GaAl4P5 in R3m ((0001)-plane biaxial strain: +3%) was studied in GGA-PBEsol, where its hole effective mass (harmonic mean over directions) equals 0.308 m_0, its total energy per atom referenced to zero strain equals 20.37 meV/atom and its avg. in-plane stress (+ = tension) equals 5.163 GPa.

Within DFT-LDA, AlGaAs2 in Pmc21 is found to have a volume of 22.3 Å3/atom.

Within HSE, SnSi4Ge5 in I-4m2 is found to have a theoretical Eg^dir of 0.889 eV.

Within AM05, layered hexagonal scandium mononitride is found to have a theoretical electronic band gap of 0.36 eV. When ScN (Fm-3m) is measured, the band gap is 0.9 eV.

Within GGA-PBEsol, SnSiO4 in Cc (uniaxially strained by -1.2% along [010]) is found to have a theoretical Eg^dir of 3.207 eV.

Within GGA-PBE, SnGeSi10 in Cm ((010)-plane biaxial strain: -1.2%) is found to have a distance from tin to the furthest atom in its first coordination sphere of 2.557 Å and an out-of-plane strain normal to (010) of 0.645 %.

Within GW (G0W0@PBEsol), GeTi3O8 in P-4m2 is found to have a theoretical electronic band gap of 3.80 eV.

Within MACE-MPA-0 (machine-learned potential), LaCu3S3 in R-3 is found to have a ΔHf of -0.89 eV per atom.

YTaO4 in P-4m2 was studied in SevenNet-l3i5+D3(BJ) (machine-learned potential), where its ΔHf equals -3.08 eV per atom. As measured, YTaO4 (M' monoclinic, P2/c) has a formation enthalpy of -2067 kJ/mol, or -3.571 eV/atom (powder, 298 K, oxide melt solution calorimetry with literature oxide enthalpies).

CdZnIn4O8 in F-43m (under 20 GPa pressure) was studied in optB88-vdW, where its theoretical Eg^dir equals 1.577 eV.

NbAlN2 in P-3m1 ((0001)-plane biaxial strain: -1.2%) was studied in r²SCAN, where its mean density of states in a window of roughly ±0.2 eV centred on EF equals 0.228 states/eV per atom, its total energy per atom referenced to zero strain equals 5.897 meV/atom and its avg. in-plane stress (+ = tension) equals -8.414 GPa.

Within GGA-PBE, In3AlN4 in C2/m (uniaxially strained by -1% along [010]) is found to have a distance from indium to the furthest atom in its first coordination sphere of 2.449 Å and a ⟨ε⊥⟩ of 0.236 %.

Within PET-OMAD-S (machine-learned potential), CsNaCl2 in R-3m is found to have a B0 of 18 GPa.

Within r²SCAN+rVV10, brunogeierite (GeFe2O4) (NM calculation) (remark: doubtful) is found to have a mean density of states in a window of roughly ±0.4 eV centred on EF of 0.517 states/eV per atom.

Within PET-MAD-S 1.6 (machine-learned potential), cubic scandium dodecaboride ((110)-plane biaxial strain: -1.5%) is found to have a total energy per atom referenced to zero strain of 6.106 meV/atom and an avg. in-plane stress (+ = tension) of -8.672 GPa.

Within RPBE, body-centered cubic molybdenum ((001)-plane biaxial strain: -0.75%) is found to have a mean density of states in a window of roughly ±0.2 eV centred on EF of 0.623 states/eV per atom and a mean magnitude of the group velocity on the Fermi surface of 7.941 10⁵ m/s.

SiGe in Imm2 was studied in GGA-PBEsol, where its theoretical Eg^dir equals 0.366 eV.

Within DFT-LDA, a sheet of GeSSe (-1.5% biaxial strain in its plane) (remark: doubtful: the k-mesh, or the interpolation on it, may be too coarse) is found to have a work function of 5.78 eV.

Within r²SCAN, Zn3V2O8 (trizinc divanadate) in Cmce is found to have a hole effective mass (harmonic mean over directions) of 1.530 m_0.

Within RPBE, ScNi5 in P6/mmm (uniaxially strained by -0.8% along [0001]) is found to have a volume of 13.2 Å3/atom. As measured, unstrained ScNi5 (P6/mmm) has a volume of 12.34 Å³/atom (diffraction).

Within GGA-PBE, Ba4Zr3SnO12 in P4/mmm ((001)-plane biaxial strain: +2%) is found to have an electron band mass of 0.59 m_0.

GeC2O6 in C2 was studied in GGA-PBE, where its electron band mass equals 0.77 m_0.

Within GGA-PBE, Pd4AuCuSn2 in Amm2 (remark: doubtful: it includes the strain energy of another functional's geometry) is found to have a ΔHf of -0.32 eV per atom.

MnFeNi6 in Fm-3m was studied in r²SCAN, where its B0 equals 201 GPa.